Computed values

LaYAl2O6 (P4/mmm, no. 123) by DFT-r2SCAN -> electron band mass 0.51 mₑ
NbSi7C8 (P3m1, no. 156), ε_biax = -1.5% in the (0001) plane by DFT-PBEsol -> total energy per atom referenced to zero strain 8.706 meV per atom, mean in-plane normal stress in the tension-positive convention -8.793 GPa
LaTa3O9 (C2/m, no. 12), -0.8% strain applied along the [001] axis by DFT-PBEsol (remark: doubtful) -> electron band mass 0.46 mₑ
CoCuAl (I4mm, no. 107) by MS2 (remark: doubtful) -> mean density of states in a window of roughly ±0.2 eV centred on EF 0.419 states/eV per atom
CsCl-type CsI by HSE06@PBE -> theoretical Eg 4.57 eV [experimental value: band gap 6.3 eV (B2 (CsCl-type))]
Sr3MgNi4O8 (Pmmm, no. 47) by PBE+U -> net magnetic moment μ 0.00 μB per atom
AuPd4 (R-3m, no. 166) by EAM (force field) -> C44 37.41 GPa, VRH Poisson's ratio 0.393, longitudinal sound speed in the polycrystalline material 4.210 km/s, isotropic aggregate VS 1.765 km/s, Debye temperature derived from elastic moduli 240.0 K
AlB2P3 (P-6m2, no. 187) by MACE-MPA-0 (machine-learned potential) (remark: doubtful: it includes the strain energy of another functional's geometry) -> formation energy from the elements 0.01 eV/atom
ordered Cs0.5Rb0.5PbI3 (P4/mmm, no. 123), at 3 gigapascals by DFT-HSE06 -> theoretical Eg (direct) 1.365 eV
TaNb2P3 (I4/mmm, no. 139), at 4 gigapascals by DFT-PBEsol -> cell volume per atom 15.5 Å³/atom
CsCl-type RbBr by PBE0 -> theoretical Eg 6.00 eV [experimental value: RbBr (rock salt, Fm-3m): band gap 7.2 eV (mostly low-temperature values)]
MnFeGe2 (P2_1, no. 4), +1.6% strain applied along the [100] axis by DFT-r2SCAN -> net magnetic moment μ 1.09 μB per atom
CuSbOS (R3m), at 4 GPa by DFT-PBE (remark: without LO-TO splitting) -> highest phonon wavenumber at q = 0 (without LO–TO splitting) 317 cm^-1
ordered PbZr0.5Ti0.5O3 (I4mm, no. 107), ε_biax = -1.6% in the (001) plane by DFT-PBEsol -> mh* (harmonic average over directions) 0.482 mₑ, total energy per atom referenced to zero strain 4.540 meV per atom, mean in-plane normal stress in the tension-positive convention -3.167 GPa
Mg2SSe (Cm) by HSE06@PBE -> theoretical Eg 3.82 eV
TaWC2 (R-3m) by DFT-PBEsol -> mean density of states in a window of roughly ±0.2 eV centred on EF 0.369 states/eV per atom, average Fermi velocity 7.542 10⁵ m/s
zinc-blende ZnO, (111) biaxial strain, ε∥ = +2%, ε⊥ = 0 by RPBE (remark: without LO-TO splitting) -> highest phonon wavenumber at q = 0 (without LO–TO splitting) 321 cm^-1 [experimental value: ZnO (P63mc): highest zone-centre phonon 552 cm⁻¹ (the silent B1 mode, at 10 K, by inelastic neutron scattering, on a single crystal)]
Na4BaS2Br2 (P4/mmm, no. 123) by DFT-PBEsol (remark: doubtful) -> birefringence (ne − no) 0.096, lowest ω_opt(Γ) (< 0 if imaginary) 12.33 cm^-1
TlO4F (F-43m, no. 216) by DFT-PBE -> theoretical Eg 0.00 eV
ordered Sn0.25Ge0.75 (P-3m1, no. 164), ε_biax = -1.6% in the (0001) plane by GFN1-xTB (tight binding) -> lowest ω_opt(Γ) (< 0 if imaginary) 27.22 cm^-1
Al3GaP4 (P-43m) by LDA (VWN) -> theoretical Eg 1.49 eV
CaSO4 (F-43m, no. 216), at 2 gigapascals by PBEsol+D3 -> cell volume per atom 24.3 Å³/atom [experimental value: CaSO4 (Cmcm) at ambient pressure: volume 12.73 Å³/atom (diffraction)]
RuRh3Co2 (C2/m, no. 12), (001) biaxial strain, ε∥ = +2.4%, ε⊥ = 0 by DFT-PBEsol -> mean density of states in a window of roughly ±0.2 eV centred on EF 1.504 states/eV per atom, near-EF spin polarization -4.17 %, maximum site-projected spin moment 1.426 μB, mean in-plane normal stress in the tension-positive convention 13.66 GPa
SiSbAsO7 (P6_3, no. 173), (11-20) biaxial strain, ε∥ = +2.4%, ε⊥ = 0 by HSE06@PBE -> theoretical Eg 3.58 eV
Cr2OSe (R-3m, no. 166) by PET-OMat-S (machine-learned potential) (remark: not the ground state) -> cell volume per atom 15.3 Å³/atom
ordered Si2.5Ge0.5N4 (Pm, no. 6), ε_biax = +1.5% in the (001) plane by DFT-PBE -> mh* (harmonic average over directions) 1.074 mₑ, total energy per atom referenced to zero strain 6.382 meV per atom, mean in-plane normal stress in the tension-positive convention 6.213 GPa
ordered Sc0.6Al0.4N (Immm, no. 71) by DFT-PBEsol (remark: doubtful) -> electron band mass 0.34 mₑ
Nb2O5 (Pmmn, no. 59), ε_biax = +2.25% in the (010) plane by DFT-PBE -> electron band mass 0.80 mₑ [experimental value: unstrained Nb2O5 (phase not stated): electron mass 3 m_e (density-of-states)]
Fe3Ni5 (Pmm2), -0.5% biaxial strain in the (001) plane by MEAM (force field) -> cell volume per atom 11.3 Å³/atom
GeS, sheet, +3% biaxial strain in its plane by HSE06@PBE -> electron affinity (EA) 3.00 eV
ordered Ge0.5Si0.5S2 (P-4m2, no. 115) by PBE+D3(BJ) -> C33 27.68 GPa, C44 12.20 GPa, VRH Poisson's ratio 0.256
RbKO (P4/nmm, no. 129) by MACE-MPA-0 (machine-learned potential) -> formation energy from the elements -0.96 eV/atom